crystal & space group & system & method & remark & electron affinity [eV] & experiment \\
\hline
CdH$_{2}$O$_{2}$ & P-3m1 & atomically thin sheet, 2 layers & rev-vdW-DF2 & - & 2.6 & - \\
CdMg$_{2}$O$_{3}$ & P-3m1 & (10-10) surface plane, 10.8 Å film & PBE0 & - & 3.1 & - \\
rutile SnO$_{2}$ & P4$_{2}$/mnm & (100) surface plane, 9.5 Å film & LDA & - & 6.8 & SnO2 (P42/mnm): electron affinity 4.5 eV \\
Bi$_{3}$SbTe$_{6}$ & Pm & atomically thin sheet, 1 layer & revPBE+D3 & - & 3.9 & - \\
Ga2AlNP2 & P3m1 & (11-20) surface, 5.5 Å film & WC & - & 4.7 & - \\
Al$_{2}$InPAs$_{2}$ & Imm2 & (100) surface plane, 4.1 Å film & PBE+D4 & - & 3.7 & - \\
zinc-blende SnC & F-43m & (110) surface, 8.9 Å film, hydrogen-capped & PBE & - & 2.6 & - \\
ferroelectric NbLiO$_{3}$ & R3c & (11-20) surface plane, 7.7 Å film & r2SCAN & - & 4.1 & NbLiO3 (R3c): electron affinity 1.5 eV \\
low cristobalite (SiO$_{2}$) & - & (001) surface plane, 8.9 Å film & LDA & - & 4.9 & SiO2 (amorphous): electron affinity 0.9 eV (300 K, approximate) \\
TiWO$_{4}$ & Pmn2$_{1}$ & (100) surface plane, 5.7 Å film & PBEsol & - & 3.9 & - \\
Ga2TeSe & R3m & sheet, 3 layers & PBE0@PBE & doubtful & 3.3 & - \\
AlNbO4 & Pbcn & (010) surface, 5.6 Å film & PBE0 & - & 2.7 & - \\
thortveitite-type Cd$_{2}$As$_{2}$O$_{7}$ & - & (110) surface plane, 16.7 Å film & PBEsol & - & 5.7 & - \\
karrooite (Ti$_{2}$MgO$_{5}$) & - & (001) surface plane, 10.0 Å film & PBEsol & - & 3.9 & - \\
InGaP2 & Pmn21 & (100) surface, 4.0 Å film & PBEsol & - & 3.8 & - \\
AlSb & - & (110) surface plane, 8.7 Å film & PBE+D4 & - & 4.2 & electron affinity 3.6 eV (single crystal, (110) face, 300 K) \\
GaAl$_{2}$P$_{2}$As & Imm2 & (010) surface plane, 5.9 Å film & PBEsol & - & 5.0 & - \\
CdCl$_{2}$ & Pnnm & (001) surface plane, 7.8 Å film & LDA & - & 5.3 & - \\
Sc$_{2}$Sb$_{2}$S$_{3}$Te$_{3}$ & - & atomically thin sheet & r2SCAN & doubtful & 4.8 & - \\
Al$_{2}$GaInSb$_{4}$ & Cm & (010) surface plane, 4.4 Å film & revPBE+D3 & - & 3.4 & - \\
Fe2SbAsS2 & Pc & (010) surface, 5.8 Å film & PBE & doubtful & 4.5 & - \\
orthorhombic SnSe & Pnma & atomically thin sheet, 2 layers & rev-vdW-DF2 & - & 3.7 & SnSe (orthorhombic (GeS-type, Pnma)): electron affinity 4.03 eV ((100) face, photoemission plus optical absorption) \\
AlB$_{2}$N$_{2}$P & Imm2 & (100) surface plane, 6.7 Å film & PBE+D3 & - & 4.1 & - \\
SnGeS$_{2}$ & Pmc2$_{1}$ & atomically thin sheet, 1 layer & r2SCAN+rVV10 & doubtful & 3.5 & - \\
HfSSe & P3m1 & sheet, 1 layer & HSE06 & doubtful & 4.8 & - \\
TiZrPb$_{2}$O$_{6}$ & Amm2 & (010) surface plane, 4.0 Å film & PBEsol & - & 3.6 & - \\
KSbS$_{2}$ & C2/c & (001) surface plane, 14.6 Å film & LDA & - & 3.7 & - \\
α-SnO & P4/nmm & sheet, 2 layers & LDA & - & 3.7 & SnO (P4/nmm): electron affinity 3.8 eV (printed film about 4 nm thick, UPS) \\
Sc3AlN4 & R-3m & (11-20) surface, 4.7 Å film & rev-vdW-DF2 & - & 3.6 & - \\
tetragonal zircon VBiO$_{4}$ & I4$_{1}$/amd & (110) surface plane, 5.2 Å film & r2SCAN+rVV10 & - & 4.4 & - \\
KCsTe$_{3}$ & Cmc2$_{1}$ & (110) surface plane, 13.9 Å film & PBE+D3 & - & 3.6 & - \\
zinc blende ZnS & F-43m & (110) surface plane, 7.6 Å film & PBE & - & 3.5 & electron affinity 3.8 eV ((110) face, photoemission ionisation energy minus band gap) \\